Q: What does MACE-MPA-0+D3(BJ) (machine-learned potential) give for CsKCeI5Br (space group Cm, #8) ((1+1) SL)?
A: The highest zone-centre vibration of the computed cell is 184.7 cm⁻¹.

Q: What does SOGGA give for TaVIr2 (space group P4/mmm, #123) ((4+4) SL)?
A: The formation energy is -0.52 eV/atom.

Task: estimate the hybrid DFT (HSE06) result for ordered Y2CSe0.5S0.5 (space group R3m, #160) ((1+1) SL).
Answer: formation energy -1.36 eV/atom

Task: estimate the mBEEF result for WFePt2 (space group P4/mmm, #123).
Answer: magnetic moment 0.86 μB/atom

Task: estimate the SOGGA result for a sheet of Mn2SSe2 (two layers, parallel, Se over Se).
Answer: magnetic moment 1.56 μB/atom

Task: estimate the DFT (PBEsol) result for Li2Au2Ni (space group Pmmn) (2 + 2 superlattice) (remark: doubtful: the average over energy may be far from the value at the Fermi level itself, and can even change the other way).
Answer: density of states within about 0.4 eV of the Fermi level 0.640 states/eV per atom

Task: estimate the DFT (r2SCAN) result for NiHgGa (space group P42/mmc, #131).
Answer: density 10.46 g/cm³, mean distance to the nearest neighbour 2.575 Å, lattice constant a 4.347 Å, lattice constant c 5.527 Å and mean distance from Hg to its 10 nearest neighbours 2.812 Å

Task: estimate the hybrid DFT (HSE06) result for MgZnSbN3 (space group Cm, #8) ((2+2) SL).
Answer: density 5.304 g/cm³, mean distance to the nearest neighbour 1.996 Å, lattice constant a 5.828 Å, lattice constant b 10.14 Å, lattice constant c 10.75 Å and β of the conventional cell 90.09 °

Q: What does optB88-vdW give for Zn2VS4 (space group I-4, #82)?
A: The volume is 20.7 Å³/atom.

Experiment gives GaN (P63mc) a volume of 11.52 Å³/atom (diffraction).
Task: estimate the PET-MAD-S 1.6 (machine-learned potential) result for cubic gallium nitride.
Answer: volume 11.4 Å³/atom

Q: What does vdW-DF2 give for TiGaRuIr (space group R-3m, #166) ((4+4) SL) (remark: doubtful: it includes the strain energy of another functional's geometry)?
A: The formation energy is -0.48 eV/atom.

Q: What does DFT (r2SCAN) give for VCr2 (space group Fd-3m, #227)?
A: The volume is 12.3 Å³/atom.

Q: What does DFT (PBEsol) give for Mn2C (space group I4/mcm)?
A: The formation energy is 0.02 eV/atom.

Task: estimate the PET-OMat-S (machine-learned potential) result for ScCu2 (space group Imma, #74).
Answer: formation energy -0.23 eV/atom

In experiments on Mg2Si (Fm-3m), the formation enthalpy is -63.59 kJ/mol (cubic).
Task: estimate the RPA@r²SCAN result for Mg2Si (space group Fm-3m) (remark: doubtful: it includes the strain energy of another functional's geometry).
Answer: formation energy -0.23 eV/atom

Task: estimate the DFT (r2SCAN) result for Pt2Ni (space group I4/mmm, #139).
Answer: volume 13.9 Å³/atom